TiAu6Sn (C2/m), +2.25% biaxial strain in the (001) plane
functional: MS-PBEl
density of states within about 0.2 eV of the Fermi level: 0.465 states/eV per atom

Ir6 Ti1 Zr1 (Fm-3m), uniaxially strained by +0.8% along [001]
functional: r²SCAN
density of states within about 0.2 eV of the Fermi level: 0.701 states/eV per atom
energy relative to the unstrained cell: 0.875 meV/atom
uniaxial stress, positive in tension: 2.382 GPa

Ba2 Co1 Se6 Sr1 (Fm-3m)
functional: r²SCAN
density of states within about 0.2 eV of the Fermi level: 1.220 states/eV per atom
spin polarisation near the Fermi level: -28.31 %
largest spin moment on one atom: 0.225 μB

MgNi6Ga (P4/mmm)
functional: r2SCAN+SOC
density of states within about 0.2 eV of the Fermi level: 0.610 states/eV per atom
largest spin moment on one atom: 0.462 μB
largest orbital moment on one atom, in size: 0.030 μB

N1 Sn1 Ti2 (P6_3/mmc), under biaxial strain of -2% in the (0001) plane
functional: PBEsol
density of states within about 0.2 eV of the Fermi level: 0.666 states/eV per atom
energy relative to the unstrained cell: 3.063 meV/atom
mean in-plane stress, positive in tension: -2.118 GPa

PdAu5Ni4 (Cmmm)
functional: HSEsol
density of states within about 0.2 eV of the Fermi level: 0.226 states/eV per atom
spin polarisation near the Fermi level: -14.33 %
largest spin moment on one atom: 1.013 μB

Ti6Ga2C (Fm-3m)
functional: r²SCAN
density of states within about 0.2 eV of the Fermi level: 1.016 states/eV per atom
spin polarisation near the Fermi level: -22.83 %
largest spin moment on one atom: 0.366 μB

AuSbTe (C2/m)
functional: r²SCAN
density of states within about 0.2 eV of the Fermi level: 0.244 states/eV per atom

AgInS2 (silver indium disulfide) (P3m1), in the AgInSe2 lattice
functional: WC
remark: doubtful: the average over energy may be far from the value at the Fermi level itself, and can even change the other way
density of states within about 0.2 eV of the Fermi level: 0.207 states/eV per atom

Pt5 V1 (P4/mmm)
functional: PBEsol
density of states within about 0.2 eV of the Fermi level: 1.165 states/eV per atom

Co3 Ir4 (I4/mmm)
functional: r²SCAN
density of states within about 0.2 eV of the Fermi level: 1.043 states/eV per atom
spin polarisation near the Fermi level: -19.28 %
largest spin moment on one atom: 1.911 μB

F4 Gd3 S2 (I4/mmm), uniaxially strained by -3% along [001]
functional: HSE06
density of states within about 0.2 eV of the Fermi level: 0.182 states/eV per atom
spin polarisation near the Fermi level: 58.59 %
largest spin moment on one atom: 7.024 μB
energy relative to the unstrained cell: 5.664 meV/atom
uniaxial stress, positive in tension: -3.726 GPa

Co4 Ti3 (I4/mmm)
functional: PBEsol+SOC
density of states within about 0.2 eV of the Fermi level: 1.244 states/eV per atom
largest spin moment on one atom: 1.396 μB
largest orbital moment on one atom, in size: 0.068 μB

Ag1 Al1 Cu1 Pt1 (Pmmm)
functional: WC
density of states within about 0.2 eV of the Fermi level: 0.364 states/eV per atom
mean Fermi velocity: 7.221 10⁵ m/s

N5 Ti1 V2 Zr2 (R3m)
functional: r²SCAN
density of states within about 0.2 eV of the Fermi level: 0.506 states/eV per atom

CoNi3Al2 (P4mm)
functional: LDA
density of states within about 0.2 eV of the Fermi level: 1.044 states/eV per atom
largest spin moment on one atom: 0.062 μB

VPt3Zn2 (P4/mmm), -1.6% biaxial strain in the (001) plane
functional: r²SCAN
density of states within about 0.2 eV of the Fermi level: 0.475 states/eV per atom
energy relative to the unstrained cell: 7.382 meV/atom
mean in-plane stress, positive in tension: -5.416 GPa

Mo4 Nb1 W2 (C2/m), at a pressure of 16 GPa
functional: r2SCAN+rVV10
density of states within about 0.2 eV of the Fermi level: 0.440 states/eV per atom

fct iron platinum
functional: PBEsol+SOC
density of states within about 0.2 eV of the Fermi level: 0.678 states/eV per atom
largest spin moment on one atom: 2.834 μB
largest orbital moment on one atom, in size: 0.062 μB
experiment: ordered moment 2.8 μB (for Fe, by neutron diffraction, on a bulk sample)

Co1 Ni1 Pt1 Si3 (Pmm2), uniaxially strained by -1.2% along [100]
functional: r²SCAN
density of states within about 0.2 eV of the Fermi level: 0.518 states/eV per atom
energy relative to the unstrained cell: 0.277 meV/atom
uniaxial stress, positive in tension: -0.550 GPa

D03 triiron silicide, uniaxially strained by +2.4% along [001]
functional: HSE06
density of states within about 0.2 eV of the Fermi level: 0.507 states/eV per atom
spin polarisation near the Fermi level: -53.60 %
largest spin moment on one atom: 2.892 μB
experiment: unstrained Fe3Si (Fm-3m): ordered moment 2.4 μB (for Fe)

Ag1 Au4 Sn3 Sr2 (P-4m2), under biaxial strain of +2% in the (001) plane
functional: r²SCAN
density of states within about 0.2 eV of the Fermi level: 0.334 states/eV per atom
energy relative to the unstrained cell: 4.171 meV/atom
mean in-plane stress, positive in tension: 1.302 GPa

Hf1 Mo1 Nb1 (P4/nmm)
functional: LDA
density of states within about 0.2 eV of the Fermi level: 1.250 states/eV per atom

Co3Ir2Si5 (P4/mmm)
functional: PBEsol
density of states within about 0.2 eV of the Fermi level: 0.707 states/eV per atom
spin polarisation near the Fermi level: -21.60 %
largest spin moment on one atom: 0.246 μB